Q: What does HSE06@PBE give for a sheet of In2Ga2S3Se (remark: doubtful)?
A: The ionization energy is 6.7 eV.

Q: What does SevenNet-l3i5 (machine-learned potential) give for BaBiCl₅ILi (P1, no. 1)?
A: The formation energy is -1.6 eV/atom.

Q: What does r²SCAN+rVV10 give for Ba6Ni2SiO7 (P1) (close pair)?
A: The net spin moment of the cell is 6 μB and the largest spin moment on one atom is 1.438 μB.

Task: estimate the HSE06 result for the (0 0 1) BrO₂SrTl surface (P2₁/m, no. 11) (16.4 Å film).
Answer: surface energy 0.5 J/m2

Task: estimate the PET-OMAD-S (machine-learned potential) result for MoTa₂Zn₂ (P4/mbm, no. 127).
Answer: elastic constant C44 123.4 GPa, highest zone-centre vibration of the computed cell 325.6 cm⁻¹, Poisson's ratio (Hill average) 0.335, longitudinal speed of sound in a polycrystal 4.826 km/s, transverse speed of sound in a polycrystal 2.406 km/s and elastic Debye temperature 323.7 K

Task: estimate the HSE06 result for a neutral Se vacancy (site 1 of 2) in Ag2Ga2Se3Po (C2) (32-atom cell).
Answer: calculated widest gap near the Fermi level 1.006 eV and calculated gap between filled and empty levels 1.006 eV

Q: What does PBEsol give for the (1 1 1) bcc elemental sodium surface (14.5 Å film) (remark: doubtful: the k-mesh, or the interpolation on it, may be too coarse)?
A: The work function is 2.7 eV.
Experiment gives Na (Im-3m) a work function of 2.75 eV.

Q: What does r²SCAN+D3(BJ) give for a neutral S interstitial in KVS2O8 (R-3) (36-atom cell)?
A: The net spin moment of the cell is 6 μB and the largest spin moment on one atom is 1.663 μB.

Q: What does r2SCAN give for the point defect Sb_{Sn} in Pb₄S₄SeSn (C2, no. 5) (1 in 5) (remark: doubtful: the cells may differ in a second way, such as a distortion that only some of them made, so their differences needn't come from the stated change)?
A: The substitution energy is 1.0 eV.

Task: estimate the EAM (force field) result for FePt₄ (I4/m, no. 87).
Answer: elastic constant C44 98.99 GPa, Poisson's ratio (Hill average) 0.379, longitudinal speed of sound in a polycrystal 4.404 km/s, transverse speed of sound in a polycrystal 1.944 km/s and elastic Debye temperature 270.4 K

Q: What does HSE06 give for the neutral point defect Hᵢ in Ta₃W₂ (I4/mmm, no. 139) (25-atom cell)?
A: The density of states within about 0.4 eV of the Fermi level is 0.692 states/eV per atom.

Q: What does r²SCAN+rVV10 give for the point defect Ca_{Mg} (site 2 of 2) in clinoenstatite-type magnesium metagermanate (1 in 8)?
A: The calculated widest gap near the Fermi level is 3.402 eV and the calculated gap between filled and empty levels is 3.402 eV.
Measurements on undoped MgGeO3 (Pbca) find an optical gap of 5.68 eV (polycrystal, 295 K, diffuse reflectance).

Task: estimate the HSE06 result for the (112̄0) CrMoW surface (P3m1, no. 156) (6.5 Å film) (remark: doubtful: it includes the strain energy of another functional's geometry).
Answer: surface energy 3.7 J/m2

Q: What does HISS give for the (010) surface of SrLaO4 (Cm) (6.1 Å film)?
A: The density of states within about 0.2 eV of the Fermi level is 0.644 states/eV per atom.

Q: What does PBEsol give for InCr4CoSe8 (I-4m2)?
A: The lattice constant a is 7.379 Å and the lattice constant c is 10.44 Å.

Q: What does HSE06 give for the (010) surface of AgCdInS3 (Cm) (4.1 Å film)?
A: The surface energy is 0.3 J/m2.

Q: What does SevenNet-l3i5 (machine-learned potential) give for LiMn3Pt4Sn4 (P-43m)?
A: The volume is 20 Å³/atom.

Task: estimate the PET-OMAD-S (machine-learned potential) result for BrHIn (C2/m, no. 12) (remark: doubtful: it relaxed to a cell whose proportions differ from the given one's by over 8%).
Answer: volume 26 Å³/atom

Q: What does PET-OMAD-S (machine-learned potential) give for Ta substituting for Zr in ZrTe (P-6m2) (1 in 18)?
A: The substitution energy is 2.3 eV.

Task: estimate the HSE06 result for the point defect Sc_{Pd} in palladium diselenide (Pa3̄, no. 205) (1 in 8).
Answer: density of states within about 0.4 eV of the Fermi level 0.440 states/eV per atom

Task: estimate the PBEsol+SOC result for Sr2PtAuAl12 (I4/mmm).
Answer: formation energy -0.4 eV/atom

Q: What does LDA give for F₂LiMn₃S₄ (P3̄m1, no. 164)?
A: The density of states within about 0.4 eV of the Fermi level is 0.377 states/eV per atom, the spin polarisation near the Fermi level is 48.18 % and the largest spin moment on one atom is 4.210 μB.

Q: What does N12 give for MgCu5 (R32)?
A: The density of states within about 0.4 eV of the Fermi level is 0.292 states/eV per atom.

Q: What does revTPSS give for Fe3Sn2Ge (P6/mmm) (remark: not the ground state)?
A: The density of states within about 0.4 eV of the Fermi level is 0.697 states/eV per atom, the spin polarisation near the Fermi level is -18.30 % and the largest spin moment on one atom is 2.196 μB.